First-principles data

Compound  Symmetry  System  Functional  Remark  Result  observed
Al1 H5 K2  P4/mmm  -  GW (G0W0 from r2SCAN)  -  calculated smallest direct gap 5.223 eV  -
NbNiCuIn  F-43m  on the lattice of HfNiCuIn  PET-OMat-S (machine-learned potential)  -  lowest optical phonon at the zone centre (negative if imaginary) 124.0 cm⁻¹  -
K1 Sb1 Se2  C2/c  -  PET-MAD-S 1.6 (machine-learned potential)  -  volume 34 Å³/atom  K1 Sb1 Se2 (P-1): volume = 30.48 Å³/atom (diffraction)
Bi2 O6 Sr1 Zr1  R-3  -  GGA-PBEsol  without LO-TO splitting  top optical phonon 637 cm-1  -